formula, space group, theory, volume [Å³/atom], experiment
hexagonal Ti3Mo3Ge2Si, P-62m, MACE-MPA-0 (machine-learned potential), 15.6, -
rhombohedral La2S3 (dilanthanum trisulfide), R-3, r2SCAN+D3(BJ)-ATM+SOC, 31.2, La2S3 (Pnma): volume = 25.78 Å³/atom (diffraction)